According to revTPSS, tetragonal zircon BiVO$_4$ in I4$_1$/amd has an average volume per atom of 14.5 Å3/atom. In experiments on it, the volume is 14.63 Å³/atom (diffraction).
According to PBEsol, Bi$_{\mathrm{Te}}$ (next to 3 Pb and 3 Sn) in Pb$_3$Sn$_2$HgTe$_6$ in P-1 (1 out of 18) has a lattice parameter a of 4.462 Å, a b lattice parameter of 8.889 Å, a c-axis length of 10.02 Å, a ⟨d⟩ from the doped site to its 6 NNs of 3.151 Å and a relative change in volume per atom of -0.263 %.
At the BLYP level, the (110) surface of CdHgTe$_2$ in I-42d (6.9 Å thick) shows a VBM depth below vacuum of 4.80 eV.
According to r²SCAN, the (110) surface of CrRh$_2$Te$_4$ in C2/m (7.5 Å thick) has a surface formation energy of 0.70 J/m2.